Calculated properties

At the r2SCAN+U with HSE06's shift level, glassy Si$_{0.66}$Ba$_{0.2}$La$_{0.08}$Al$_{0.06}$O$_{1.32}$N$_{0.27}$ (remark: a learned potential made the glass) shows a calculated Tauc gap of 5.355 eV and a refractive index at 633 nm of 1.709. At the r²SCAN level, Mg$_3$PtSn in C2/m, No. 12 shows a field gradient Vzz (Pt) of 9.62 ×10²¹ V/m² and a field gradient's asymmetry (Pt) of 0.29. At the r2SCAN+rVV10 level, MoN (10$\bar{1}$0) grown on NiO (100) shows a shortest distance across of 1.89 Å. According to r²SCAN, FePd2Pt2 in I4/mmm has a field gradient Vzz (Pt) of 5.70 ×10²¹ V/m² and a field gradient's asymmetry (Pt) of 0.00. According to r²SCAN, NbCrMn$_4$ in F$\bar{4}$3m, No. 216 has a Curie Weiss temperature of -1820 K. At the r2SCAN+rVV10 level, Cs$_4$AgAuI$_2$ in P2/m, No. 10 shows a field gradient Vzz (Au) of 0.50 ×10²¹ V/m², a field gradient's asymmetry (Au) of 0.95, a quadrupole coupling size (Au) of 6.57 MHz and a highest NQR line (Au) of 3.75 MHz. According to r²SCAN, SrAu$_2$Zn$_5$ in Immm, No. 71 has a quadrupole coupling size (Au) of 175 MHz and a highest NQR line (Au) of 91.8 MHz. According to r²SCAN, Sr3TiIrO7 in I4mm has a sizes of spin moments (with spin-orbit coupling, Ir) of 0.27 μB. According to r²SCAN, ZrRhPtIn in I-4m2 has a field gradient Vzz (Pt) of -7.91 ×10²¹ V/m² and a field gradient's asymmetry (Pt) of 0.00. At the r²SCAN level, the 197Au Mössbauer spectrum of CaAu2Sn in P63/mmc shows a quadrupole splitting (Au) of -0.26 mm/s, a field gradient Vzz (Au) of -2.45 ×10²¹ V/m² and a field gradient's asymmetry (Au) of 0.00. At the r2SCAN + SOC level, Mn$_2$PdPt$_3$ in Pmc2$_1$, No. 26 shows an orbital moments (spins along c, Pd) of 0.004 μB. At the r2SCAN with HSE06 band edges level, the point defect $\mathrm{Mn_{Be}}$ in Be$_2$Si$_2$As$_3$P in C2, No. 5 (in the growth that favours it most) (remark: further charges may be stable) shows a formation energy with Fermi level at valence band top (charge +2) of 1.21 eV, a formation energy with Fermi level at valence band top (charge +1) of 0.68 eV and a formation energy with Fermi level at valence band top (charge 0) of 0.66 eV. According to r²SCAN, Ba$_6$Ga$_2$Sb in Immm, No. 71 has a mean Bader basin volume (Ba) of 39.0 Å³, a mean Bader basin volume (Ga) of 43.2 Å³ and a mean Bader basin volume (Sb) of 66.1 Å³. According to r2SCAN + SOC, FeRh$_4$ in C2/m, No. 12 has an orbital moments (spins along [−0.56 0 1], Fe) of 0.069 μB and an orbital moments (spins along b, Fe) of 0.057 μB. At the r2SCAN+rVV10 level, Zn2OsCl8 in P-1 shows a hole mass (at 4° from a) of 1.7 m_e and a hole mass (at 4° from b) of 4.2 m_e. According to r²SCAN, Sc$_2$Pd$_8$Au in C2/m, No. 12 has a field gradient Vzz (Au) of -3.78 ×10²¹ V/m² and a field gradient's asymmetry (Au) of 0.93. At the r2SCAN+U level, Cu4BrCl5 in Pmmn shows an energy above hull of 28 meV/atom. At the r²SCAN level, Y$_4$Pt$_2$Zn in R$\bar{3}$m, No. 166 shows a field gradient Vzz (Pt) of -0.43 ×10²¹ V/m² and a field gradient's asymmetry (Pt) of 0.00. According to r2SCAN+rVV10, the Nb (110)/TiC (110) interface has a work of separation of 4.57 J/m², a work of adhesion (at most twice the metal's surface energy) of 4.57 J/m² and a contact angle of 32 degrees. At the r2SCAN with HSE06 band edges level, the point defect $\mathrm{Nb_{Si}}$ in K$_4$Nb$_8$SiO$_{18}$(PO$_4$)$_4$ in P$\bar{4}$m2, No. 115 (in the growth that favours it most) (remark: further charges may be stable; By its imaginary polar vibration the perfect crystal would distort at 0 K, and these numbers are for the undistorted form) shows a formation energy with Fermi level at valence band top (charge +1) of -3.18 eV. At the r2SCAN + SOC level, Ba$_2$GeAs$_2$ in P2$_1$/c, No. 14 (remark: The undoped crystal's own electrons and holes change the coefficient by 10 μV/K or more up to 10¹⁸ per cm³ at 600 K and up to 10¹⁹ at 900 K, and the second set's often at heavier doping and lower temperature too. Those values, of which some even have their sign reversed, hang on the gap, and on giving electrons and holes the same relaxation time. r2SCAN usually makes a gap too narrow. HSE06 gives these bands a gap of 0.91 eV) shows a undoped conductivity over relaxation time (best conducting, 300 K) of 9e-06 ×10¹⁸ per Ω m s and a undoped conductivity over relaxation time (second, 300 K) of 4.3e-06 ×10¹⁸ per Ω m s. At the r2SCAN+rVV10 level, SrPtSb in P$\bar{6}$m2, No. 187 shows a daylight through a 10 nm film of 49 %. According to r²SCAN, V3CAs in Cmcm has a lowest plasmon of 21.65 eV and a width of hyperbolic range of 0.00 eV. At the r2SCAN with HSE06 band edges level, Mo on V's site in Mg3V2O8 in R-3m (in the growth that favours it most) (remark: further charges may be stable) shows a formation energy with Fermi level at valence band top (charge +1) of -2.70 eV and a formation energy with Fermi level at valence band top (charge 0) of 1.23 eV. At the r2SCAN+rVV10 level, NiGa2Se4 in P-3m1 shows a rms displacement along one axis at 298 K (Ni) of 0.099 Å, a rms displacement along one axis at 298 K (Ga) of 0.099 Å and a rms displacement along one axis at 298 K (Se) of 0.095 Å. According to r²SCAN, LaAcCuS$_4$ in P2$_1$/m, No. 11 has a colour CIELAB (a*) of -2. According to r2SCAN+rVV10, the 197Au nuclear gamma resonance (NGR) spectrum of C18H18AuN6NaO2S6 in P-1, No. 2 has a quadrupole splitting (Au) of 2.25 mm/s, a field gradient Vzz (Au) of 19.9 ×10²¹ V/m² and a field gradient's asymmetry (Au) of 0.65. According to r2SCAN+rVV10 with HSE06 band edges, Pbcn W2C(010) on Fm-3m Be2C(111) (remark: this method failed a lab check: a barrier's change between two metals on one substrate) has an electron barrier of 1.19 eV and a hole barrier of 0.72 eV. According to r2SCAN + SOC, Fe$_4$Ir$_5$Zn in P4/mmm, No. 123 has a magnetic anisotropy constant of -1.52 MJ/m³ and a magnetic anisotropy energy of -0.32 meV per magnetic atom. At the GW (G₀W₀@r2SCAN) level, Ag$_2$GeS$_3$ in Cc, No. 9 shows a calculated least direct gap of 1.75 eV, a calculated band gap with spin-orbit coupling of 1.74 eV and a calculated least direct gap with spin-orbit coupling of 1.74 eV. As measured, Ag2GeS3 (Cmc21) has a smallest direct gap of 2.13 eV (powder, UV-vis diffuse reflectance) and a band gap of 2.04 eV (powder, UV-vis diffuse reflectance). According to r²SCAN, Zr3IrPdAuZn3 in P-6 has a quadrupole coupling size (Ir) of 785 MHz and a highest NQR line (Ir) of 392 MHz. At the r²SCAN level, the 197Au Mössbauer spectrum of AuSb$_2$As in Pmm2, No. 25 shows a quadrupole splitting (Au) of 0.71 mm/s, a field gradient Vzz (Au) of 6.65 ×10²¹ V/m² and a field gradient's asymmetry (Au) of 0.07.